DFT results

Crystal  Space group  System  Functional  Remark  Calculated optical gap E_opt [eV]  experiment
LiGaSe2  Pna21  on the r2SCAN structure  G0W0 and the Wannier-Mott model, for the lowest exciton, which may be dark or indirect  with the binding by the Wannier–Mott model  3.69  band gap = 3.57 eV
AgPdI₃O₉  No. 2  based on the r2SCAN crystal structure  G0W0 and the Bethe-Salpeter equation, for the lowest exciton, which may be dark or indirect  -  2.22  -
InBa₃S₄Cl  No. 140  r2SCAN+rVV10 optimized structure  r2SCAN+rVV10 with independent particles and HSE06's gap, where absorption reaches 1 per μm  by direct transitions alone, 0.54 eV above the indirect gap  4.40  -
InYBa₂Se₅  No. 36  r2SCAN+rVV10 optimized structure  r2SCAN+rVV10 with independent particles and HSE06's gap, where absorption reaches 1 per μm  -  2.16  band gap = 2.31 eV (powder, diffuse reflectance)
K₃B₆O₁₀Br  No. 160  based on the r2SCAN crystal structure  r2SCAN with independent particles and HSE06's gap, where absorption reaches 1 per μm  -  6.72  -
Rb5Li6B11O22  C2  on the r2SCAN structure  G0W0 and the Bethe-Salpeter equation, for the lowest exciton, which may be dark or indirect  estimated for the indirect exciton, with the direct one at 6.90 eV  6.72  -
rock-salt NiO  -  structure from r2SCAN with a Hubbard U correction  r2SCAN+U with independent particles and G0W0's gap, where absorption reaches 1 per μm  by direct transitions alone, 0.34 eV above the indirect gap  4.00  band gap = 3.7 eV (rock salt)
rock-salt CaS  -  based on the r2SCAN crystal structure  r2SCAN with independent particles and HSE06's gap, where absorption reaches 1 per μm  by direct transitions alone, 0.91 eV above the indirect gap  4.32  band gap = 4.4 eV
BiBa₆B₃S₁₂  No. 14  r2SCAN+rVV10 optimized structure  G0W0 and the Bethe-Salpeter equation, for the lowest exciton, which may be dark or indirect  -  3.43  -
YAH (AlYO₃)  -  based on the r2SCAN crystal structure  G0W0 and the Bethe-Salpeter equation, for the lowest exciton, which may be dark or indirect  estimated for the indirect exciton, with the direct one at 6.13 eV  5.74  -
pyrochlore Ta₂Sn₂O₇  -  based on the r2SCAN crystal structure  G0W0 and the Bethe-Salpeter equation, for the lowest exciton, which may be dark or indirect  estimated for the indirect exciton, with the direct one at 2.47 eV  2.33  -
BiTl₂P₂S₇  No. 15  r2SCAN+rVV10 optimized structure  r2SCAN+rVV10 with independent particles and HSE06's gap, where absorption reaches 1 per μm  by direct transitions alone, 0.18 eV above the indirect gap  2.96  -
cubic CsPbCl3  Pm-3m  on the r2SCAN+rVV10 structure  r2SCAN+rVV10 with independent particles and HSE06's gap, where absorption reaches 1 per μm  -  2.68  -
rock-salt CsF  No. 225  based on the r2SCAN crystal structure  r2SCAN with independent particles and HSE06's gap, where absorption reaches 1 per μm  by direct transitions alone, 0.56 eV above the indirect gap  7.82  band gap = 9.9 eV